{"formula": "rhombohedral ScNaTe2(10-14) surface", "sg": "R-3m", "xc": "r²SCAN", "surface energy [J/m2]": 0.31}
{"formula": "tetragonal ordered ZnSe0.5S0.5(112) surface", "sg": "P-4m2", "xc": "r2SCAN+rVV10", "valence band maximum below the vacuum level [eV]": 6.10}
{"formula": "BaAuSi", "sg": "P-6m2", "xc": "r²SCAN", "mass density [g/cm3]": 7.37, "E_compound − E_competing phases [meV atom⁻¹]": 48, "cohesive energy (E_coh) [eV per atom]": 4.04, "density of states at the Fermi level [per eV per atom]": 0.64}
{"formula": "monoclinic Pb3B2O6", "sg": "C2/m", "xc": "r2SCAN+rVV10", "heat of formation [eV per atom]": -1.92}
{"formula": "rhombohedral GaMg4Li3", "sg": "R-3m", "xc": "r2SCAN+rVV10", "mass density [g/cm3]": 2.07, "E_compound − E_competing phases [meV atom⁻¹]": 27, "cohesive energy (E_coh) [eV per atom]": 2.01, "density of states at the Fermi level [per eV per atom]": 0.27}
{"formula": "orthorhombic SnGa2MgN4", "sg": "Pmn21", "xc": "r2SCAN, harmonic", "lowest Γ-point optical phonon frequency (r2SCAN, negative if imaginary) [cm^-1]": 123, "maximum Γ-point phonon frequency ω_max (r²SCAN, no non-analytic term correction) [cm^-1]": 692, "softest cell-doubling zone-boundary phonon in r2SCAN (imaginary frequencies given as negative) [cm^-1]": 81, "max. imag. phonon freq. (r2SCAN, listed as negative, 0 if none) [cm^-1]": 0, "ω_max (r2SCAN) [cm^-1]": 731, "average phonon frequency (r2SCAN) [cm^-1]": 405}
{"formula": "tetragonal Mg2GeS4", "sg": "I-4", "xc": "r²SCAN", "magnetic moment per atom [Bohr magnetons per atom]": 0.00}
{"formula": "brannerite-type V2ZnO6(20-1) surface", "sg": "C2/m", "xc": "r²SCAN", "surface energy [J/m2]": 0.75}
{"formula": "orthorhombic Ga3RhSc", "sg": "Pnma", "case": "spin-orbit: if heavy", "xc": "isotropic Eliashberg theory in r2SCAN", "superconducting Tc within the isotropic approximation to Eliashberg theory [K]": 0.8}
{"formula": "post-perovskite IrNaO3", "xc": "the Boltzmann equation for a metal (on r2SCAN's electron-phonon coupling, with PBEsol's spin-orbit correction)", "electron mean free path λ at 300 K (r2SCAN, with any SOC correction) [nm]": 3.3, "resistivity due to electron-phonon scattering at 300 K [μΩ-cm]": 74.61, "electrical resistivity of a square nanowire 8 nm wide at 300 K (r2SCAN, with any SOC correction) [μΩ-cm]": 44.7, "τ_Drude (300 K, r2SCAN, SOC-corrected where applicable) [fs]": 12.4, "ratio of worst-direction to best-direction resistivity in r2SCAN, after any SOC correction": 114.91, "ρph(300 K) along the best-conducting direction (r2SCAN, SOC-corrected where applicable) [μΩ-cm]": 41.00}
{"formula": "L12 InZr3", "xc": "isotropic Eliashberg theory in r2SCAN", "isotropic Eliashberg Tc (r2SCAN) [K]": 0.5}
{"formula": "tetragonal S4N2", "sg": "P42nm", "xc": "HSE", "n-type Fermi surface complexity factor Nv*K* from HSE06": 1, "me* (HSE06, lightest direction) [m_0]": 1.21, "effective mass m* of electrons along the axis of largest mass from the HSE06 hybrid functional [m_0]": 2.58, "minimum vertical separation between the two lowest conduction bands near the CBM (HSE06) [eV]": 0.35, "assured electron Fermi-surface complexity factor Nv*K* at the HSE06 level": 1, "assured DOS mass md* for electrons from HSE06 [m_0]": 1.48}
{"formula": "rhombohedral Ti5Si", "sg": "R32", "xc": "phonons alone in r2SCAN, at 300 K", "electron mean free path λ at 300 K (r2SCAN, with any SOC correction) [nm]": 2.6, "resistivity due to electron-phonon scattering at 300 K [μΩ-cm]": 77.85}
{"formula": "rhombohedral Mg2Cu3AsO6(11-20) surface", "sg": "R-3c", "xc": "r²SCAN", "valence band maximum below the vacuum level [eV]": 5.01}
{"formula": "orthorhombic CrZnO4", "sg": "Cmcm", "xc": "r2SCAN+rVV10", "volume per atom [Å³/atom]": 11.7}
{"formula": "orthorhombic ordered FeGa0.25Al0.75", "sg": "Pmmm", "xc": "r²SCAN", "shear modulus of elasticity [GPa]": 81, "Young's modulus [GPa]": 204}
{"formula": "orthorhombic Zn2CaO3(103) surface", "sg": "Immm", "xc": "r²SCAN", "surface energy [J/m2]": 0.88}
{"formula": "orthorhombic Ni5ErB2", "sg": "Immm", "xc": "r2SCAN, Reuss's bound at 300 K", "r2SCAN Reuss-averaged bulk modulus at 300 K [GPa]": 191.5}
{"formula": "triclinic Cu2Te2Se", "sg": "P-1", "xc": "r2SCAN with the coupling to phonons", "γ (r2SCAN) [mJ/(mol K²)]": 3.79}
{"formula": "cubic Y4Ge3", "sg": "I-43d", "xc": "r²SCAN", "mass density [g/cm3]": 5.50, "E_compound − E_competing phases [meV atom⁻¹]": -33, "cohesive energy (E_coh) [eV per atom]": 5.03, "density of states at the Fermi level [per eV per atom]": 0.05}
{"formula": "HfTaSe4", "sg": "C2/m", "xc": "r2SCAN+rVV10", "mass density [g/cm3]": 7.96, "E_compound − E_competing phases [meV atom⁻¹]": 44, "cohesive energy (E_coh) [eV per atom]": 5.50, "density of states at the Fermi level [per eV per atom]": 0.34}
{"formula": "tetragonal CrTmO4", "sg": "I41/amd", "xc": "r2SCAN+U", "shear modulus of elasticity [GPa]": 56, "Young's modulus [GPa]": 150}
{"formula": "triclinic Fe2P2O7", "sg": "P-1", "xc": "HSE06, on the structure from r2SCAN+U", "high-frequency dielectric constant": 2.99}
{"formula": "rhombohedral SnPb3Te4", "sg": "R-3m", "case": "temperature: 600, bands: hse06, carriers: holes, doping: 19", "xc": "r2SCAN's bands fitted to HSE06's (with spin-orbit coupling)", "Eg used (HSE06+SOC) [eV]": 0.14}
{"formula": "monoclinic CuCaSi2", "sg": "P21/m", "xc": "r²SCAN", "TDDFT absorption depth at 30.4 nm [nm]": 25.5, "TDDFT absorption depth at 58.4 nm [nm]": 36.7, "TD-DFT reflectivity R at λ = 30.4 nm [%]": 0.91, "TD-DFT reflectivity R at λ = 58.4 nm [%]": 2.1, "attenuation length at λ = 30.4 nm normalized to its value at λ = 58.4 nm": 0.70}
{"formula": "hexagonal Bi2FeGd6(10-10) surface", "sg": "P-62m", "xc": "r²SCAN", "work function [eV]": 3.25}
{"formula": "orthorhombic AlGaO3", "sg": "Pna21", "xc": "HSE", "calculated direct gap Eg^dir [eV]": 5.52, "experiment": "AlGaO3 (alloy, R-3c): band gap = 6.45 eV (film, XPS energy-loss onset)"}
{"formula": "orthorhombic Cu3PdPr3La", "sg": "Pmm2", "xc": "r²SCAN", "shear modulus of elasticity [GPa]": 13, "Young's modulus [GPa]": 36}
{"formula": "monoclinic Ga3NiHf2", "sg": "Cm", "xc": "Ziman's formula (on r2SCAN's electron-phonon coupling, with PBEsol's spin-orbit correction)", "phonon-limited TCR at 300 K (r2SCAN, including any SOC correction) [% per K]": 0.353}
{"formula": "cubic ordered Sr0.75Ca0.25O", "sg": "Pm-3m", "xc": "r2SCAN+rVV10", "heat of formation [eV per atom]": -3.06}
{"formula": "BaBi2O4", "sg": "C2/m", "xc": "strained cells' stresses (r2SCAN)", "longitudinal (P-wave) modulus fed into AMSET [GPa]": 35}
{"formula": "orthorhombic Bi4Ba3Li4", "sg": "Immm", "xc": "r²SCAN", "r.m.s. velocity on the Fermi surface [10⁵ m/s]": 3.66, "unscreened plasma frequency along a [eV]": 1.06, "plasma energy along the b direction [eV]": 1.80, "Drude plasma frequency for E ∥ c [eV]": 0.47}